* BaSe2S [P-42_1m]: r²SCAN calculated band-gap energy 1.31 eV
* zircon-type scandium orthoarsenate [I4_1/amd]: r2SCAN+rVV10 calculated band-gap energy 4.71 eV
* CaAu2Zn3 [P6/mmm]: r²SCAN calculated band-gap energy 0.00 eV
* Hg3SbI3 [Pm]: r2SCAN+rVV10 calculated band-gap energy 0.67 eV
* YScO2(O2) [C2/m]: HSE calculated band-gap energy 5.28 eV
* In2GeS [I-42d]: HSE calculated band-gap energy 0.59 eV
* NaGaW2O8 [C2/c]: HSE calculated band-gap energy 6.08 eV
* ErMn6Sn6 [P6/mmm]: r²SCAN (remark: 4f levels left out) calculated band-gap energy 0.00 eV; vs experimental value: band gap 0 eV (metallic, no gap)
* Tm6Ni2Ga [Immm]: r²SCAN (remark: 4f levels left out) calculated band-gap energy 0.00 eV
* Li2SnN2 [P-3m1]: HSE calculated band-gap energy 3.32 eV
* chalcopyrite AgAlS2 [I-42d]: DD-RSH-CAM with spin-orbit coupling calculated band-gap energy 3.85 eV; vs experimental value: band gap 3.13 eV (single crystal, room-temperature gap)
* YPtF7 [P2_1/c]: r2SCAN0 calculated band-gap energy 6.00 eV
* BaInO3 [Pm-3m]: r²SCAN calculated band-gap energy 0.00 eV
* Li2Mg3Si2 [R3m]: r2SCANh calculated band-gap energy 0.57 eV
* 2H-silver nickel oxide [P6_3/mmc]: r²SCAN calculated band-gap energy 0.00 eV
* stannous sulfide (SnS) [Cmc2_1]: HSE calculated band-gap energy 1.40 eV; vs experimental value: SnS (orthorhombic (GeS-type, Pnma)): band gap 1.16 eV (single crystal, 20 K, x-polarised optical absorption)
* Zn3Te2Se [Cc]: r²SCAN calculated band-gap energy 1.69 eV
* PrGeH [Cmcm]: HSE (remark: 4f levels left out) calculated band-gap energy 0.00 eV
* K3SbTe3 [P2_13]: r²SCAN calculated band-gap energy 2.01 eV
* Ge2S [Cmcm]: optB86b-vdW calculated band-gap energy 0.00 eV
* cristobalite-type boron arsenate: DD-r2SCANH with spin-orbit coupling calculated band-gap energy 9.04 eV
* Zr3SiO8 [I-42m]: G0W0 with spin-orbit coupling calculated band-gap energy 6.15 eV
* Al2SiO5 [I4_1/amd]: HSE calculated band-gap energy 7.51 eV; vs experimental value: Al2SiO5 (Pnma): band gap 9.1 eV (single crystal, XPS valence edge plus core-level electron energy loss onset)
* Mg(OH)F [Pnma]: HSE calculated band-gap energy 6.84 eV
* lithium nickel borate (LiNiBO3) [C2/c]: r2SCAN+U calculated band-gap energy 3.32 eV
* Al5As3Se3 [Pmm2]: r²SCAN calculated band-gap energy 1.66 eV
* Ba3Lu2O6 [P4_2/ncm]: r²SCAN calculated band-gap energy 2.77 eV
* In2TeS4 [I4/m]: evGW0 calculated band-gap energy 2.83 eV
* lithium zirconium nitride (Li2ZrN2) [P-3m1]: HSE calculated band-gap energy 2.82 eV
* Sr4Ta2O9 [P-3c1]: G0W0 with spin-orbit coupling calculated band-gap energy 6.32 eV; vs experimental value: Sr4Ta2O9 (cubic): band gap 4.81 eV (powder)
* ilmenite cobalt metatitanate: r2SCAN+U calculated band-gap energy 2.88 eV; vs experimental value: band gap 2.28 eV
* Lu2TiO5 [Cmcm]: DD-r2SCANH with spin-orbit coupling calculated band-gap energy 5.71 eV